SiSn (Ama2), (100) surface, 8.4 Å film, hydrogen-capped
functional: PBEsol
remark: doubtful: the reference from which the result counts may be unsound
surface energy referenced to the bulk and molecular H2: 0.156 J/m²

HfTe4V (P2/m, No. 10), Fe substituting for vanadium (Fe_{V}), 1 of 4 replaced
functional: vdW-DF-cx
density of electronic states g(E) within roughly 0.4 eV on either side of the Fermi level: 0.617 states/eV per atom
degree of spin polarisation around E_F: 21.10 %
net spin magnetic moment per cell: 6.13 Bohr magnetons
highest spin magnetic moment among all atomic sites: 1.948 Bohr magnetons

1T-TiSe2 (P-3m1), sheet, 2 layers
functional: LDA
cleaving energy: 0.31 J/m²

Ge5Si (P-3m1)
functional: r²SCAN
a-axis length: 3.963 angstrom
lattice constant c: 19.65 angstrom

MgPb (R-3m, No. 166)
functional: r²SCAN
calculated energy gap: 0.00 eV

iron (Fm-3m, No. 225)
functional: MACE-MPA-0 (machine-learned potential)
V/N: 10.3 Å3/atom
expt.: volume 11.58 Å³/atom (diffraction)

HfS3SeSn2Te2, freestanding sheet
functional: CHGNet 0.3.0 (machine-learned potential)
mixing enthalpy ΔH_mix with respect to HfSn2S5Se and HfSn2Te5Se in the same 2D structure: 13.36 meV/atom

B4RuZn (Pmm2, No. 25), (110) facet, 9.8 Å slab
functional: PBE
electron work function: 4.26 eV

nickel monosilicide, (001)-oriented film, ca. 8 Å thick, outermost silicon exchanged for aluminum
functional: PBE
average distance from each atom to its closest neighbor: 2.286 angstrom
vertical height h between the lowest and highest atoms: 7.267 angstrom
substituent–host NN distance in the slab: 2.341 angstrom

hexagonal vanadium diboride
functional: PBEsol
density of electronic states g(E) within roughly 0.4 eV on either side of the Fermi level: 0.384 states/eV per atom

β-lithium orthovanadate, neutral Cu in an interstitial position (Cu_{i}), 32-atom host supercell
functional: PBE
net spin magnetic moment per cell: 1 Bohr magnetons
highest spin magnetic moment among all atomic sites: 0.346 Bohr magnetons

ordered Hf0.5Zr0.5S2 (P-1, No. 2)
functional: PBE+D3(BJ)
G_H: 28.03 GPa
E_Hill: 67.93 GPa
Poisson's ratio (Voigt–Reuss–Hill average): 0.212

Sn2GeSSe5, Bi substituting for Sn (next to 2 S and 4 Se) in a sheet, 1 in 6
functional: PBE+D3
remark: doubtful
electron work function: 5.97 eV

B2Ru2Th (Fddd, No. 70), (001) facet, 7.5 Å slab
functional: PBEsol
electron work function: 3.29 eV

hexagonal lithium peroxide
functional: PBE+D3(BJ)
calculated largest gap near E_F: 1.955 eV
calculated energy gap between occupied and unoccupied states: 1.955 eV
expt.: optical gap 3.0 eV (powder, 295 K, UV/Vis diffuse reflectance)

As2BaCoCu (I-4m2, No. 119)
functional: PBE
density of electronic states g(E) within roughly 0.2 eV on either side of the Fermi level: 0.829 states/eV per atom
degree of spin polarisation around E_F: -21.51 %
highest spin magnetic moment among all atomic sites: 0.649 Bohr magnetons

BrPZn2 (P3m1, No. 156), freestanding sheet, N = 3 layers
functional: PBE+D3(BJ)
average distance from each atom to its closest neighbor: 2.367 angstrom
vertical height h between the lowest and highest atoms: 17.38 angstrom
mean spacing of neighbouring layers: 6.844 angstrom

ordered Sn0.5Si0.5O2 (P-42_1m, No. 113)
functional: r²SCAN
a-axis length: 4.466 angstrom
lattice constant c: 5.924 angstrom

MoSSe (P-3m1, No. 164), freestanding sheet, N = 2 layers
functional: PBE+D3(BJ)
cleaving energy: 0.58 J/m²

cuprous oxide (Pn-3m, No. 224), (111) facet, 9.8 Å slab
functional: LDA+U
electron affinity (EA): 4.59 eV
expt.: Cu2O (cuprite, Pn-3m): electron affinity 3.3 eV (approximate)

HfN3TiV (Imm2, No. 44), (010) facet, 6.5 Å slab
functional: r²SCAN
remark: doubtful
net spin moment: 0.18 μ_B/atom

HgO6Sb2 (P-31m, No. 162)
functional: PBE
mass density: 7.166 g/cm^3
average distance from each atom to its closest neighbor: 2.069 angstrom
a-axis length: 5.363 angstrom
lattice constant c: 5.024 angstrom
Sb–neighbour distance averaged over the 6 closest atoms: 2.022 angstrom
expt.: a = 5.27, c = 4.81 Å (PbSb2O6 type)

O9Pb3TiZr2 (P3m1, No. 156)
functional: r²SCAN
remark: doubtful: it includes the strain energy of another functional's geometry
formation energy per atom: -2.69 eV atom⁻¹

zinc-blende aluminum nitride, (110) facet, 6.2 Å slab
functional: r²SCAN
average distance from each atom to its closest neighbor: 1.817 angstrom
z_max − z_min of the slab's atomic positions: 4.595 angstrom
smallest interatomic separation: 1.780 angstrom

PtSiV (F-43m, No. 216), (110) facet, 8.2 Å slab
functional: SevenNet-l3i5 (machine-learned potential)
γ_surf: 1.40 J/m²

anatase titanium dioxide, (110) facet, 4.0 Å slab
functional: LDA
electron affinity (EA): 4.42 eV
expt.: TiO2 (anatase, I41/amd): electron affinity 3.9 eV

ordered Al0.625In0.25Ga0.125As (I-4m2, No. 119)
functional: PBE
remark: doubtful: it includes the strain energy of another functional's geometry
alloy formation enthalpy from the P-43m parent compounds InGa3As4 and Al3InAs4: 0.745 meV/atom

Bi3SbSeTe5 (Cm, No. 8)
functional: SevenNet-l3i5+D3(BJ) (machine-learned potential)
G_H: 15.76 GPa
E_Hill: 41.44 GPa
Poisson's ratio (Voigt–Reuss–Hill average): 0.315
longitudinal sound speed in the polycrystalline material: 2.778 km/s
aggregate shear-wave velocity V_S: 1.445 km/s
θ_D from the mean sound velocity: 151.3 K

B4MoNb (P6/mmm, No. 191)
functional: vdW-DF-C09
density of electronic states g(E) within roughly 0.4 eV on either side of the Fermi level: 0.382 states/eV per atom

Hf2GeSiO8 (I-4)
functional: PBE
compression modulus: 220 GPa

HfNI, sheet, under -2% of biaxial strain in its plane
functional: revPBE
electron affinity (EA): 3.61 eV

ordered MnSi0.75Ge0.25 (R3, No. 146)
functional: SevenNet-0 (machine-learned potential)
C44: 58.86 GPa
Poisson's ratio (Voigt–Reuss–Hill average): 0.327